When ScNbGaC in P-6m2 is calculated with DFT (r2SCAN), the V/N is 15.4 Å^3/atom.

When Ca5(AsO4)3F in P63/m is calculated with DFT (r2SCAN), the interband spacing to the next-higher band at the electron band edge is 1.57 eV, the closest approach in energy of the top valence band to the next lower band around the VBM is 0.00 eV, the smallest principal effective mass of holes is 23.30 m_e, the hole effective mass in the heaviest direction is 25.47 m_e, the splitting between the spin-up and spin-down valence band maxima is 0.00 eV and the splitting between the top two valence bands at the VBM is 0.08 eV.

We ran DFT (r2SCAN) on ordered PdIn0.5Ga0.5(11-23) surface in P63/mmc and found that its vacuum work function is 4.29 eV.

When HfTi2C(010) surface in Cmmm is calculated with DFT (r2SCAN), the vacuum work function is 3.19 eV.

We ran DFT (r2SCAN) on the (0001) surface of Ca5Ta4O15 in P-3c1 and found that its γ_surf is 0.94 J m⁻².

We ran DFT (r2SCAN) on MgAg5(131) surface in Cmmm and found that its γ_surf is 0.93 J m⁻².

We ran hybrid DFT (HSE06) on SrGeO3 in Pm-3m and found that its calculated Eg is 2.01 eV. Experimentally, it has a band gap of 2.7 eV (cubic perovskite).

We ran DFT (r2SCAN) on Ni3AlO6 in P-3m1 (remark: the magnetic order is undecided) and found that its magnetization M is 0.30 μB/atom.

We ran DFT (r2SCAN) on Pd2Ag in Immm and found that its D_calc is 11.34 g/cc, its formation energy with respect to competing phases is 21 meV/atom, its cohesive energy Ec is 3.72 eV atom⁻¹ and its density of states at the Fermi level is 0.84 per eV per atom.

When LiMg8Au6 in R-3 is calculated with DFT (r2SCAN), the bulk modulus B0 is 68 GPa.

We ran DFT (r2SCAN) on Li4Sr3Si2N6(11-2) surface in C2/m and found that its ionization potential (IP) is 2.59 eV.

We ran DFT (r2SCAN) on Cd6PtO8 in Fm-3m and found that its r2SCAN phonon thermal conductivity in the a direction at room temperature from Boltzmann transport theory is 5.29 W/m·K, its b-axis lattice thermal conductivity at room temperature from the Boltzmann transport equation with r2SCAN is 5.29 W/m·K, its c-axis κ_lat at room temperature from first-principles Boltzmann transport (r²SCAN) is 5.29 W/m·K, its mean free path above which phonons carry half of the heat at room temperature (Boltzmann transport, r²SCAN) is 66.1 nm, its direction-averaged phonon thermal conductivity of the isotopically pure crystal at room temperature from the Boltzmann transport equation with r2SCAN is 5.32 W/m·K and its four-phonon contribution to the total scattering rate of heat-carrying phonons at room temperature (BTE, r2SCAN) is 8.4 %.

When BaCa2P2 in P-3m1 is calculated with r2SCAN+rVV10, the bulk modulus B0 is 44 GPa.

When ilmenite-type CaSnO3 (temperature: 300) is calculated with Boltzmann equation in r2SCAN, the r2SCAN direction-averaged lattice thermal conductivity κL at room temperature is 12.4 W/m·K, the lattice thermal conductivity along the least conductive direction at room temperature (BTE, r2SCAN) is 9.51 W/m·K, the ratio of largest to smallest principal lattice thermal conductivity at room temperature from the phonon Boltzmann equation at the r²SCAN level is 1.45, the ⟨Γ/ω⟩ (phonon BTE, r2SCAN, 300 K) is 1.48 % and the wave-like tunneling fraction of the lattice thermal conductivity at room temperature from the Boltzmann transport equation with r2SCAN is 2.30 %. When CaSnO3 (Pnma) is measured, the thermal conductivity is 0.03 W/(cm K) (337.4 K, specimen density 5.08 g/cm3, 0.57% water absorption, second run).

When Gd6WO12 in R-3 is calculated with HSE06, of the electrons alone, at long wavelengths, the refractive index is 2.030 and the double refraction is 0.050.

We ran the Bethe-Salpeter equation for an X-ray absorption spectrum (on r2SCAN's bands) on trigonal Li2ZrF6 and found that its BSE absorption cross-section at the first F K-edge peak is 1.23 Mb.